First-principles data

Hf4NiAs (P4/mcc) by r2SCAN meta-GGA → volume per atom 18.5 A^3/atom
Co5Al4Ge (#123) by MACE-MPA-0 (machine-learned potential) → polycrystalline shear modulus in the Voigt-Reuss-Hill approximation 101.2 GPa, E_Hill 258.2 GPa, stiffness matrix element C11 289.4 GPa, stiffness matrix element C12 147.7 GPa, stiffness matrix element C13 140.1 GPa, stiffness matrix element C33 296.0 GPa
AlGaSe3 (Pmm2) by GGA-PBEsol → directionally averaged hole effective mass (harmonic mean) 0.673 mₑ
Al4CN2S (I-42m) by HSE06 hybrid DFT → bulk modulus K 161 GPa
MoPt5Cu4 (#123), -1% (001) biaxial strain by EAM (force field) → volume per atom 13.4 A^3/atom
MgAg2SnSe4 (I-42m), +0.75% biaxial strain in the (110) plane by HSE06 hybrid DFT → a 5.945 angstrom, unit cell dimension c 12.58 angstrom, density 5.038 g/cm3, average nearest-neighbor distance 2.588 angstrom, smallest first-neighbour distance of selenium 2.552 angstrom, d_max from Se to its first coordination shell 2.673 angstrom
SbAs3S4Te2 (#8), lattice parameters set to SbGa3S4Te2 values by r2SCAN meta-GGA → m_e* 0.56 mₑ
MnRuPt6 (#225) by r2SCAN meta-GGA (remark: doubtful) → D(E) averaged from about 0.4 eV below to about 0.4 eV above E_F 0.888 states/eV per atom
Cu5PtNi2 (#139) by HSE06 hybrid DFT → stiffness matrix element C33 196.8 GPa, stiffness matrix element C44 100.3 GPa, Poisson's ratio (Voigt–Reuss–Hill average) 0.340, longitudinal acoustic velocity (polycrystalline average) 4.731 km/s, speed of sound (shear waves, polycrystal) 2.327 km/s, Debye temperature from elastic wave velocities 340.0 K
AuVF6 (#148) by PET-MAD-S 1.6+D3(BJ) (machine-learned potential) → frequency of the lowest Γ-point optical mode (negative values denote imaginary frequencies) 57.01 cm-1
V2NbGe2 (#127) by GGA-PBEsol → volume per atom 14.6 A^3/atom
Nb3Mn5Co3Zn (#156) by GGA-PBEsol → net magnetic moment μ 0.09 Bohr magnetons per atom
SrYAuSe3 (#63) by SCAN+rVV10 (remark: doubtful: it includes the strain energy of another functional's geometry) → ΔH_f -1.68 eV per atom
TaMnPd6 (P4/mmm) by GGA-PBEsol → a 5.503 angstrom, unit cell dimension c 3.872 angstrom, density 12.38 g/cm3, average nearest-neighbor distance 2.735 angstrom
HfTi3Sn2 (P-3m1), P-3m1 order with 43% unlike pairs by DFT-LDA → D(E) averaged from about 0.4 eV below to about 0.4 eV above E_F 0.948 states/eV per atom
Mn2Ni2PdCu (#107) by PET-OMat-S (machine-learned potential) → largest normal-mode wavenumber at the simulation cell's Brillouin-zone center 258.4 cm-1, total energy with respect to the I4/mmm configuration with 67% unlike-atom pairs 0.366 meV atom⁻¹
MgZn2O3 (#156) by GGA-PBEsol → frequency of the lowest Γ-point optical mode (negative values denote imaginary frequencies) 54.88 cm-1
FePt6Ag (#123) by GGA-PBEsol → density 18.73 g/cm3, average nearest-neighbor distance 2.712 angstrom, a 3.900 angstrom, unit cell dimension c 7.774 angstrom, average nearest-neighbor distance at the 12-coordinate Ag site 2.793 angstrom
MnAu3 (#139) by MS-B86bl (remark: not the ground state) → net magnetic moment μ 1.13 Bohr magnetons per atom
UAuSb2 (#129), biaxially strained by +3% in the (001) plane, cell otherwise fixed by r2SCAN meta-GGA → net magnetic moment μ 0.00 Bohr magnetons per atom; vs experimental value: unstrained UAuSb2 (P4/nmm): saturation moment per atom 0.2 μB (1.9 K, spontaneous magnetization)
SrTiV2O8 (#164), relaxed from P-3 by r2SCAN meta-GGA → ΔH_f -2.98 eV per atom
Ir3Co4 (#160), uniaxial strain ε = +2% along [1-100] by r2SCAN meta-GGA → net magnetic moment μ 1.17 Bohr magnetons per atom
Sr4Ni3PtIn4 (Pm) by GGA-PBEsol → D(E) averaged from about 0.4 eV below to about 0.4 eV above E_F 0.617 states/eV per atom
HfVO4 (P-421m), on the lattice of HfNbO4 by TPSS → calculated bandgap energy 0.00 eV